r2SCAN+U run on CoF4 (I4/m) finished: atomic volume = 12.6 Å³/atom
r2SCAN run on BiSbB2O6 (Pc, monoclinic) finished: maximum thickness-shear mode (TSM) coupling k² = 21.7 %, maximum effective transverse piezoelectric coefficient e31,f = 0.90 C/m², maximum energy harvesting figure of merit e31,f²/ε = 7.1 GPa
PBE run on Ta4LuB5 (Cmcm, orthorhombic) finished: density = 12.76 g/cm3, energy relative to competing phases = 23 meV/atom, E_coh per atom = 7.53 eV per atom, DOS at the Fermi level = 0.35 per eV per atom
PBE run on TiS (P6_3/mmc, hexagonal) finished: formation energy per atom = -1.44 eV per atom; vs expt.: formation enthalpy -271.96 kJ/mol (NiAs type, 298 K)
r2SCAN+rVV10 run on cubic GeTe (Fm-3m, cubic) finished: atomic volume = 26.3 Å³/atom; vs expt.: volume 27.27 Å³/atom (diffraction)
r2SCAN+rVV10 run on Cs2TeO4 (Pnma, orthorhombic) finished: net magnetic moment μ = 0.00 Bohr magnetons per atom
HSE06 run on Pb4SBr6 (Imm2, orthorhombic) finished: calculated smallest direct gap = 2.98 eV
PBE run on L12 Pd3Fe (Pm-3m, cubic) finished: formation energy per atom = -0.10 eV per atom; vs expt.: formation enthalpy -63.99 kJ/mol (high-temperature direct synthesis calorimetry)
r2SCAN run on WU2CaO10 (P1, triclinic) finished: calculated smallest direct gap = 2.27 eV
r2SCAN+U run on BiCoO3 (Pcca) finished: formation energy per atom = -1.20 eV per atom
G0W0 from r2SCAN run on Cd2GeSe4 (I-4, tetragonal) finished: minimum direct band gap Eg (G0W0 on r2SCAN) = 2.17 eV, energy difference between the lowest direct and fundamental quasiparticle gaps (G₀W₀, r²SCAN starting point) = 0.00 eV
r2SCAN run on Bi6PrTe (Pm, monoclinic) finished: atomic volume = 34.5 Å³/atom